{"formula": "1T-S2Sn", "xc": "PBE+D3(BJ)", "remark": "without LO-TO splitting", "ω_max(Γ) [cm^-1]": 333, "lab value": "highest zone-centre phonon = 339 cm⁻¹ (single crystal, room-temperature far-infrared reflectivity)"}
{"formula": "B2 MoW", "xc": "PET-OMAD-S (machine-learned potential)", "remark": "without LO-TO splitting", "ω_max(Γ) [cm^-1]": 179}
{"formula": "Mo2N3Ta", "sg": "P-62m, #189", "xc": "MACE-MPA-0 (machine-learned potential)", "remark": "without LO-TO splitting", "ω_max(Γ) [cm^-1]": 586}
{"formula": "hexagonal close-packed Os", "xc": "DFT (PBEsol)", "remark": "without LO-TO splitting", "ω_max(Γ) [cm^-1]": 222}
{"formula": "Ti3AlGe", "sg": "Pm-3m", "xc": "DFT (PBEsol)", "remark": "without LO-TO splitting", "ω_max(Γ) [cm^-1]": 496}
{"formula": "NbSb2", "sg": "C2/m, #12", "xc": "DFT (PBEsol)", "remark": "without LO-TO splitting", "ω_max(Γ) [cm^-1]": 253}
{"formula": "zinc-blende ZnS", "sg": "F-43m", "case": "at 7.5 GPa", "xc": "PET-OMAD-S (machine-learned potential)", "remark": "without LO-TO splitting", "ω_max(Γ) [cm^-1]": 322, "lab value": "ZnS (F-43m) at ambient pressure: highest zone-centre phonon = 278 cm⁻¹ (at 16 K, by Raman scattering)"}
{"formula": "wurtzite CSi", "case": "pressure: 6 GPa", "xc": "DFT (PBEsol)", "remark": "without LO-TO splitting", "ω_max(Γ) [cm^-1]": 854, "lab value": "CSi (3-layer polytype, F-43m) at ambient pressure: highest zone-centre phonon = 795 cm⁻¹ (Raman)"}